At the r2SCAN+rVV10 level, Ni₂PtSi₄ in R-3m (9 GPa) shows an electronic density of states near the Fermi level (within about 0.2 eV) of 0.243 states/eV per atom.
According to r2SCAN+D3(BJ), CsNbO₃ in R3m (remark: without LO-TO splitting) has a maximum zone-center phonon frequency (no LO-TO splitting) of 670 cm-1.
At the HSEsol level, antifluorite Li₂S shows a calculated smallest valence-to-conduction band gap at the same k-point of 5.341 eV.
According to PBEsol, Al₆Ga₂Ru in P-62m (remark: without LO-TO splitting) has a maximum zone-center phonon frequency (no LO-TO splitting) of 331 cm-1.
At the PBEsol level, MgCd2HgTe4 in P2/m shows an electronic density of states near the Fermi level (within about 0.2 eV) of 0.402 states/eV per atom.
According to r2SCAN+D3(BJ), GaTa in Cmcm has an electronic density of states near the Fermi level (within about 0.2 eV) of 0.211 states/eV per atom, an avg. Fermi velocity vF of 5.139 10⁵ m/s, a direction-averaged Drude plasma frequency of 3.448 eV and a direction-averaged ρλ of 26.51 10⁻¹⁶ Ω m².
According to M08-SO, Mg2V2O7 in C2/m has a calculated E_gap of 7.22 eV.
According to Stillinger-Weber (force field), SeTe₅Zn₆ in P3m1 (remark: without LO-TO splitting) has a maximum zone-center phonon frequency (no LO-TO splitting) of 304 cm-1.
According to r2SCAN, Mg3Co2Ga in P4/mmm (remark: doubtful: it relaxed to a cell whose proportions differ from the given one's by over 8%) has a softest optical mode frequency at q = 0 (negative if unstable) of 91.57 cm-1.
According to SevenNet-0+D3(BJ) (machine-learned potential), BaCu₂O₂ in I4₁/amd (shear strain of +4.5% between the [001] and [100] directions) has an E(ε) − E(0) of 2.062 meV atom⁻¹ and a stress in shear of 0.903 GPa.
At the HSE06 level, Hf3GeO8 in Pmmm shows a calculated smallest valence-to-conduction band gap at the same k-point of 3.298 eV.
According to PBEsol, HfOTi in P3m1 (lattice parameters set to HfZrO values) has an electronic density of states near the Fermi level (within about 0.2 eV) of 0.390 states/eV per atom and an avg. Fermi velocity vF of 3.901 10⁵ m/s.
According to r2SCAN+SOC, AgInSn in Amm2 has a heat of formation of 0.06 eV atom⁻¹.
According to PBEsol, AgGaTe2 in I-42d (+3% biaxial strain in the (110) plane, other dimensions held) (remark: without LO-TO splitting) has a maximum zone-center phonon frequency (no LO-TO splitting) of 185 cm-1.
Measurements on O2Ti (C2/m) find a = 12.197, b = 3.754, c = 6.535 Å (on the paper's own axes). Measurements on unstrained O2Ti (TiO2(B), monoclinic, C2/m) find a density of 3.73 g/cm³. At the r2SCAN level, bronze-phase O₂Ti (under uniaxial strain of +0.5% in the [001] direction) shows a unit cell dimension a of 12.18 angstrom, a lattice parameter b of 3.729 angstrom, a unit-cell edge length c of 6.593 angstrom, a mass per unit volume of 3.710 g/cm3, an average nearest-neighbor distance of 1.851 angstrom and a minimum distance from O to its nearest neighbors of 1.765 angstrom.
At the TASK level, MgZrN2 in Pnma (on the lattice of MgTiN2) shows a calculated E_gap of 1.98 eV.
According to r2SCAN+rVV10, BaCdOSe in P63mc has a heat of formation of -1.89 eV atom⁻¹.
According to PBEsol, Bi₂Mg₄O in I4/mmm has a heat of formation of -0.91 eV atom⁻¹.
At the AM05 level, InNY₃ in Pm-3m (biaxial ε∥ = +0.75%, (001) plane) shows a volume per atom of 22.0 Å³/atom.
According to r2SCAN, TlPF6 in R-3m (+1.6% biaxial strain in the (0001) plane, other dimensions held) has a calculated E_gap of 6.65 eV.
At the SevenNet-l3i5 (machine-learned potential) level, Cs₂IN₃ in P4/mbm shows a G_Hill of 6.36 GPa, a polycrystalline Young's modulus (Hill) of 16.51 GPa, a single-crystal elastic constant C11 of 23.20 GPa, a single-crystal elastic constant C12 of 11.41 GPa, a single-crystal elastic constant C13 of 7.68 GPa and a single-crystal elastic constant C33 of 22.87 GPa.
According to PBEsol, Hf2Nb3V3S12 in P1 has an average electron effective mass of 0.66 m_0.
According to PBEsol, Cl₆K₃Sc in R-3 has a static relative permittivity of 6.5.
At the r2SCAN+D4 level, F₄ORb₂STe in Cm (remark: doubtful: it includes the strain energy of another functional's geometry) shows a heat of formation of -2.04 eV atom⁻¹.
At the LDA level, HfMg₂Zn₆ in P6/mmm shows a volume per atom of 15.6 Å³/atom.
At the PBEsol level, SiTi₃ in Pm-3m shows a direction-averaged Drude plasma frequency of 3.743 eV and a direction-averaged ρλ of 10.72 10⁻¹⁶ Ω m².
At the PBEsol level, Cu₂HgSe₂SnTe₂ in Fmm2 shows a ΘD (elastic) of 191.9 K.
According to rMS-RPBEl, Ga₃Pd₂ in P-3m1 has a volume per atom of 16.3 Å³/atom.
According to r2SCAN, CsLaO₂ in R-3m has a unit cell dimension a of 3.768 angstrom, a unit-cell edge length c of 20.71 angstrom, a mass per unit volume of 5.943 g/cm3 and an average nearest-neighbor distance of 2.642 angstrom.
At the MACE-MPA-0 (machine-learned potential) level, ordered Hf₀.₅Ti₁.₅N in Imma shows a softest optical mode frequency at q = 0 (negative if unstable) of 66.24 cm-1.
At the r2SCAN level, YAgO in P4/nmm shows a softest optical mode frequency at q = 0 (negative if unstable) of 46.40 cm-1.
At the SCAN level, O₃Ti₂Zr₄ in C2/m (remark: doubtful: it includes the strain energy of another functional's geometry) shows a Ti₂O–Zr₂O mixing energy (P-3m1 endmembers as reference) of 60.67 meV atom⁻¹.